Computed values

Q: What does vdW-DF2 give for chalcopyrite CuAlSe2 (space group I-42d)?
A: The a is 5.818 Å and the c-axis length is 11.392 Å.
Experimentally, CuAlSe2 (I-42d) has a = 5.6, c = 10.9 Å (experimental value quoted from Hahn et al.).